(101̄0) intermetallic WNi₃ surface in P6₃/mmc, hexagonal, film thickness 8.7 Å by r2SCAN+rVV10 (remark: doubtful: it includes the strain energy of another functional's geometry) → surface energy σ 2.55 J m-2
KIBr in C2/m, monoclinic by WC → average electron effective mass 0.77 m_0
Ta₂Mo₂S₅Se₃ in P3m1, trigonal, point defect Sc_{Ta} (next to 3 S and 3 Se), 1 out of 6 by rVV10 → density of electronic states g(E) within roughly 0.4 eV on either side of the Fermi level 0.347 states/eV per atom
intermetallic TiNi₂Ga in P4/mmm, tetragonal by DFT-PBEsol → E_form -0.45 eV atom⁻¹ [experiment: TiNi2Ga (Fm-3m): formation enthalpy = -170 kJ/mol (give or take 0.023, by high-temperature direct reaction calorimetry)]
RbLaS₂ (rubidium lanthanum sulfide) in R3̄m, rhombohedral, (112̄0) surface plane, film thickness 4.3 Å by DFT-HSE06 → theoretical band-gap energy 3.79 eV [experiment: RbLaS2 (R-3m): band gap = 3.84 eV (doped, band edge in photoluminescence excitation)]
(112̄0) InAl₃N₂P₂ surface in P3m1, trigonal, film thickness 7.0 Å by DFT-HSE06 → theoretical band-gap energy 1.66 eV
Zr3N2 in Immm by DFT-PBEsol → density of electronic states g(E) within roughly 0.2 eV on either side of the Fermi level 0.416 states/eV per atom, shear modulus (VRH average) 115.1 GPa, Hill-averaged Young's modulus 288.3 GPa, νH 0.253, polycrystalline longitudinal elastic wave velocity vl 7.047 km/s, polycrystalline transverse sound velocity 4.054 km/s
Pt₃SeTe₅ in P31m, trigonal, neutral point defect Te_{Pt}, relative to the pure elements, supercell of 27 atoms by MACE-MPA-0 (machine-learned potential) → E_f 1.78 eV
Nb₂PdSi₂ (niobium palladium silicide) in P4/mbm, tetragonal, (100) surface plane, film thickness 12.8 Å by DFT-PBEsol → workfunction 3.89 eV
(110) intermetallic Sc₈FeCu₂ surface in C2/m, monoclinic, film thickness 13.4 Å by DFT-PBEsol → surface energy σ 1.50 J m-2
ScInGa2N4 in C2/m, (010) surface, 4.7 Å film by DFT-HSE06 → theoretical band-gap energy 0.00 eV
V5Co in Cmmm, (010) surface, 6.1 Å film by DFT-r2SCAN → surface energy σ 3.18 J m-2
ZnIn₃AsSe₄ in P1, triclinic, neutral point defect V_{Se} (site 4 of 4), relative to the pure elements, supercell of 36 atoms by DFT-PBEsol → E_f 1.98 eV
TiCrIr6 in P4/mmm, neutral Cr vacancy, 32-atom cell by DFT-r2SCAN → density of electronic states g(E) within roughly 0.4 eV on either side of the Fermi level 0.838 states/eV per atom, spin polarization around the Fermi energy 14.47 %, total magnetic moment per cell 2.705 μ_B, largest single-site spin moment (m_max) 2.034 μ_B
GeGa₄Se₇ in Pc, monoclinic, neutral point defect V_{Ge}, calculated in a cell of 48 atoms by DFT (LDA) → total magnetic moment per cell 1.98 μ_B, largest single-site spin moment (m_max) 0.410 μ_B
intermetallic Mg₈Au₃Bi₂ in Cmmm, orthorhombic by DFT-PBEsol → bulk modulus B 52 GPa